{"formula": "Nb3Si", "sg": "Cmmm", "measured": "Nb3Si (Pm-3m): volume = 18.79 Å³/atom (diffraction)", "xc": "r²SCAN", "volume [Å³ per atom]": 16.9}
{"formula": "epsilon-TiO", "xc": "r2SCAN+U", "computed band gap [eV]": 0.00}
{"formula": "LiAgGa2S4", "sg": "I-4, #82", "xc": "GGA-PBE", "energy of formation [eV per atom]": -0.78}
{"formula": "KAg2Br3", "sg": "Immm, #71", "xc": "HSE", "computed least direct gap [eV]": 3.29}
{"formula": "Rh2Ge3Te3", "sg": "R-3, #148", "xc": "HSE", "computed band gap [eV]": 0.71}
{"formula": "CaFe2O4", "sg": "P-6, #174", "measured": "CaFe2O4 (Pnma): bulk modulus = 159 GPa (single crystal, single-crystal X-ray diffraction under pressure)", "xc": "r2SCAN+U", "bulk modulus [GPa]": 172}
{"formula": "Li3CrH2O2", "sg": "I4/mmm", "xc": "PBE0", "volume [Å³ per atom]": 7.8}
{"formula": "Fe9Si", "sg": "Cmmm, #65", "measured": "Fe0.9Si0.1 (disordered bcc solid solution, Im-3m): density = 7.55 g/cm³ (298 K, approximate value)", "xc": "GGA-PBE", "density [g/cm³]": 7.83, "energy above competing phases [meV/atom]": 21, "cohesive energy [eV/atom]": 4.98, "states at Fermi level [per eV per atom]": 0.88}
{"formula": "MoBr2F", "sg": "Pmmn", "xc": "r2SCAN+rVV10", "volume [Å³ per atom]": 24.2}
{"formula": "RbBe2(BO3)F2", "sg": "R32, #155", "xc": "r²SCAN", "net moment [μB per atom]": 0.00}
{"formula": "CsK2AsO4", "sg": "I-42m, #121", "xc": "HSE", "energy of formation [eV per atom]": -1.72}
{"formula": "LiMnCrF6", "sg": "P321, #150", "measured": "density = 3.698 g/cm³ (trigonal, X-ray density)", "xc": "r2SCAN+U", "density [g/cm³]": 3.69, "energy above competing phases [meV/atom]": -20}
{"formula": "Ra4TiSi3O12", "sg": "P1, #1", "xc": "HSE", "net moment [μB per atom]": 0.00}
{"formula": "YIn3Cl6", "sg": "P21", "xc": "r2SCAN+rVV10", "energy of formation [eV per atom]": -1.67}
{"formula": "TbB4", "sg": "P4/mbm, #127", "measured": "density = 6.576 g/cm³ (X-ray density)", "xc": "GGA-PBE", "density [g/cm³]": 6.57, "energy above competing phases [meV/atom]": -112, "states at Fermi level [per eV per atom]": 0.10}
{"formula": "TlAgF6", "sg": "P4212", "xc": "r²SCAN", "energy of formation [eV per atom]": -1.55}
{"formula": "U3SbO4", "sg": "P4/mmm", "xc": "r²SCAN", "largest atomic moment [μB]": 1.92, "magnetisation [T]": 0.59, "size of the spin polarisation at Fermi level [%]": 100, "lead of parallel spins over the best other order [meV per magnetic atom]": 55}
{"formula": "BaBiO2I", "sg": "Cmcm, #63", "xc": "GGA-PBE", "net moment [μB per atom]": 0.00}
{"formula": "FeIn2AlO6", "sg": "P-6m2, #187", "xc": "r2SCAN+U", "computed least direct gap [eV]": 2.15}
{"formula": "FrCsSe2", "sg": "P63/mmc", "xc": "the RPA on the volume (on PBEsol's orbitals)", "volume by the RPA [Å³ per atom]": 43.56}
{"formula": "RbF", "sg": "R3m, #160", "measured": "RbF (Fm-3m): formation enthalpy = -553.1 kJ/mol (298 K)", "xc": "r2SCAN+rVV10", "energy of formation [eV per atom]": -2.90}
{"formula": "AgBi2Se3Cl", "sg": "P2_1/m, #11", "xc": "GGA-PBE", "energy of formation [eV per atom]": -0.44}
{"formula": "ScTa3S6", "sg": "P6_322, #182", "xc": "r²SCAN", "shear modulus [GPa]": 68.1, "Young's modulus [GPa]": 166}
{"formula": "SrMnO2", "sg": "P6_3mc, #186", "xc": "r2SCAN+U", "largest atomic moment [μB]": 3.89, "magnetisation [T]": 0.00, "lead of parallel spins over the best other order [meV per magnetic atom]": -36.1}